Calculated properties

When hexagonal InTe [P63/mmc] is calculated with PET-OMat-S (machine-learned potential), the mean atomic volume is 31.5 A^3/atom. Experiment gives InTe (Fm-3m) a volume of 29.22 Å³/atom (diffraction). When orthorhombic Na2SiO3 [Cmc21] is calculated with DD-RSH-CAM, the computed E_g is 8.52 eV. We ran GLLB-SC on orthorhombic ZnMgSe2 [Cmmm] (m/n superlattice, m = 1, n = 1) and found that its CBM effective mass is 0.19 m₀. We ran DFT-PBEsol on cubic NbGaBa2O6 [Fm-3m] and found that its formation energy is -2.82 eV atom⁻¹. When hexagonal AlTi2O [P63/mmc] is calculated with SevenNet-0 (machine-learned potential), the formation energy is -1.41 eV atom⁻¹. When rock-salt PbSe [Fm-3m] is calculated with GAM, the polycrystalline longitudinal sound velocity is 3.096 km/s, the v_t (polycrystal) is 1.804 km/s and the Debye temperature Θ_D from the average sound velocity is 186.7 K. As measured, PbSe (Fm-3m) has a longitudinal speed of sound of 3220 m/s (NaCl type), a transverse speed of sound of 1760 m/s (NaCl type) and a Debye temperature of 141 K (rock-salt). We ran DFT (LDA) on trigonal MnCuNaTeSe [P3m1] (m/n superlattice, m = 1, n = 1) (remark: doubtful: it includes the strain energy of another functional's geometry) and found that its formation energy is -0.24 eV atom⁻¹. When tetragonal GaAlCu2Co2Ru2 [P4mm] (m/n superlattice, m = 1, n = 1) is calculated with DFT-HSE06, the density of states within about 0.4 eV of the Fermi energy is 0.367 states/eV per atom, the spin polarization P close to the Fermi level is -38.74 % and the highest spin magnetic moment among all atomic sites is 1.877 μ_B. When CdZn2BiSb [P-3m1] (2 + 2 superlattice) is calculated with DFT-HSE06 (remark: doubtful: it includes the strain energy of another functional's geometry), the formation energy is 0.02 eV atom⁻¹. We ran DFT-PBEsol on orthorhombic AuNi2YLa [Amm2] (m/n superlattice, m = 3, n = 3) and found that its density of states within about 0.4 eV of the Fermi energy is 0.730 states/eV per atom. When SrCaGe2O6 [Pmma] (2 + 2 superlattice) is calculated with HLE17, the CBM effective mass is 0.21 m₀. We ran DFT-r2SCAN on tetragonal Ag2Zn2FeHf [P-4m2] (m/n superlattice, m = 2, n = 2) and found that its formation energy is 0.13 eV atom⁻¹. We ran DFT-r2SCAN on InAu2Sb [Amm2] and found that its density of states within about 0.4 eV of the Fermi energy is 0.367 states/eV per atom. We ran DFT-HSE06 on tetragonal ZnCoFeSi [P4/mmm] (m/n superlattice, m = 1, n = 1) and found that its density of states within about 0.4 eV of the Fermi energy is 0.270 states/eV per atom. We ran DFT-r2SCAN on monoclinic PdIr2CoGe4 [Pm] and found that its Ge–neighbour distance averaged over the 6 closest atoms is 2.511 angstrom. When trigonal VTe2 [P-3m1] is calculated with PBEsol+DMFT, the largest long-lived d-shell local moment in the paramagnetic state is 1.215 μ_B, the maximum instantaneous local moment of a d shell is 2.201 μ_B and the quasiparticle mass renormalization is 2.202.